Calculated properties

MgY2Te4 in P-6m2, +1% biaxial strain in the (0001) plane; r²SCAN; electron effective mass: 0.99 m_e
MnCoNi6 in P4/mmm, tetragonal, biaxial ε∥ = +1.6%, (001) plane; r²SCAN; density of states within about 0.2 eV of the Fermi level: 0.897 states/eV per atom; spin polarisation near the Fermi level: -65.80 %; largest spin moment on one atom: 3.650 μB
HfWO5 in Pmn21, orthorhombic, pressurized to 16 GPa; TPSS; electron effective mass: 0.60 m_e
TiSiC2 in P63mc, hexagonal, biaxial ε∥ = +0.8%, (11-20) plane; GGA-PBE (remark: doubtful); static dielectric constant: 19.5
CsVMo2O8 in P-3m1, trigonal; PW91; magnetic moment: 0.17 μB/atom
Ti2Ni2GeSi in Pmn21; MACE-MPA-0 (machine-learned potential); formation energy: -0.76 eV/atom
InMnF4 in P-43m, cubic; GGA-PBEsol; volume: 18.0 Å³/atom
LaAgZn in P-6m2, -1% uniaxial strain along [11-20]; revPBE+D3(BJ); density of states within about 0.2 eV of the Fermi level: 0.612 states/eV per atom; energy relative to the unstrained cell: 0.755 meV/atom; uniaxial stress, positive in tension: -0.911 GPa
SnGe11 in P3m1, trigonal; PET-OMAD-S (machine-learned potential); formation energy: 0.03 eV/atom
rutile GeO2, +3.38% shear, axes [110] and [001]; GGA-PBEsol (remark: without LO-TO splitting); highest zone-center phonon: 818 cm-1 [expt.: unstrained GeO2 (rutile-type, P42/mnm): highest zone-centre phonon 873 cm⁻¹ (300 K, micro-Raman spectroscopy)]
Mg3ZnO4 in Imm2; GGA-PBEsol; hole mass (harmonic mean over directions): 1.874 m_e
ordered Ge0.75Si0.25 in C2/m, monoclinic, ε_biax = -3% in the (001) plane, all other strains zero; PET-MAD-S 1.6 (machine-learned potential); energy relative to the unstrained cell: 22.43 meV/atom; mean in-plane stress, positive in tension: -5.865 GPa
Ge2Si in C2/m, monoclinic, biaxial ε∥ = +0.5%, (001) plane; Tersoff (force field); volume: 21.9 Å³/atom
GaSe, sheet, +3% uniaxial strain in its plane, at right angles to a shortest lattice vector; GGA-PBE; mean distance to the nearest neighbour: 2.486 Å; height between the outermost atoms: 4.773 Å; shortest distance from Se to its first shell of neighbours: 2.500 Å; longest distance from Se to its first shell of neighbours: 2.526 Å; transverse strain in the plane: -0.597 %
Na2O in Fm-3m, cubic; PET-OMAD-S (machine-learned potential); bulk modulus: 49 GPa [expt.: bulk modulus 55.6 GPa (synchrotron powder X-ray diffraction in a diamond anvil cell)]
MnVBi2 in P-3m1, trigonal; DFT-LDA; density of states within about 0.2 eV of the Fermi level: 1.093 states/eV per atom; mean Fermi velocity: 2.231 10⁵ m/s; spin polarisation near the Fermi level: 44.39 %; largest spin moment on one atom: 3.258 μB
CoMo in Pm-3m, cubic; r2SCAN+rVV10 (remark: not the ground state); magnetic moment: 1.27 μB/atom
B2NP in P3m1, at 2 GPa; DFT-LDA; calculated band gap: 0.00 eV
SnMoS4 in P-6m2, hexagonal; PBE+D3(BJ); volume: 19.4 Å³/atom
NiZnSn8 in C222, orthorhombic; r²SCAN; volume: 24.1 Å³/atom
V2MoReSeS7, nanosheet, in the W2MoReSeS7 lattice; GGA-PBE (remark: doubtful); electron affinity: 5.22 eV
W3Co3GeSi2 in P-62m; rVV10 (remark: doubtful: it includes the strain energy of another functional's geometry); formation energy: -0.13 eV/atom
Cs4MnGe2O7 in P-1; PBE+U; lattice constant a: 6.838 Å; lattice constant b: 7.608 Å; lattice constant c: 7.764 Å
karrooite (MgTi2O5), biaxial ε∥ = +1%, (001) plane; GGA-PBE; volume: 11.8 Å³/atom [expt.: unstrained MgTi2O5 (Cmcm): volume 11.37 Å³/atom (diffraction)]